Calculated properties

1. Os2ZrSi (Fm-3m), (100)-oriented surface: r2SCAN meta-GGA (remark: may be polar) surface energy 2.4 J/m2
2. Li2GeSe3 (P2_1/c): HSE06 hybrid DFT computed bandgap energy 2.5 eV
3. ZrWCo4 (F-43m), (210)-oriented surface: r2SCAN meta-GGA electron work function 4.1 eV
4. NaSrP (P-62m): r2SCAN meta-GGA enthalpy of formation -1.0 eV/atom
5. SrLaV2O6 (Fm-3m): r2SCAN meta-GGA site magnetic moment (max.) 1.06 μ_B, saturation magnetisation μ_0M_s 0.00 T, absolute value of the spin polarization at EF 0.00 %, E(lowest non-FM order) − E(FM) -54 meV per magnetic atom
6. Zn5Sn4Ta2O18 (R-3): r2SCANh computed smallest direct gap 4.10 eV, calculated density 7.34 g/cm^3, E_hull (compound itself excluded from the hull) 103 meV per atom
7. Li2Pt3 (P4_332): r2SCAN meta-GGA bulk modulus 158 GPa
8. LaTaO4 (lanthanum tantalate) (Pna2_1): r2SCAN meta-GGA εs 50; vs observed: LaTaO4 (monoclinic P21/c): static permittivity 21.2 (ceramic, 300 K, infrared reflectivity fit)
9. Cu2Cd5 (Ibam): r2SCAN meta-GGA enthalpy of formation 0.1 eV/atom
10. Ca2DyTaO6 (Pc): r2SCAN meta-GGA εs 38; vs observed: Ca(Dy0.5Ta0.5)O3 (alloy, perovskite, P21/c): static permittivity 30 (ceramic, microwave frequency)
11. Sb2As2OSe2S3 (P-1): r2SCAN+D4 calculated density 4.48 g/cm^3, E_hull (compound itself excluded from the hull) 39 meV per atom
12. NaCuCdGeS4 (I-4): the study of doping limits (r2SCAN, against HSE06's band edges) p-type Fermi-level pinning energy above the valence-band maximum 1.08 eV, n-type doping limit below the conduction band minimum 0.56 eV, doping limit (lesser of n-type and p-type) 0.56 eV
13. Na2(BH4)Cl (I41/a): G0W0@r2SCAN one-shot GW band gap 9.59 eV
14. Cr23RuO72 (Pm): r2SCAN+rVV10 calculated density 3.08 g/cm^3, E_hull (compound itself excluded from the hull) 56 meV per atom, cohesive energy 4.72 eV/atom
15. Hf6ON2 (P-31m): r2SCAN meta-GGA calculated density 13.46 g/cm^3, E_hull (compound itself excluded from the hull) 44 meV per atom, cohesive energy 7.14 eV/atom, Fermi-level density of states 0.65 per eV per atom
16. ScAl3C3 (Pnma): SCAN net magnetic moment μ 0.0 Bohr magnetons per atom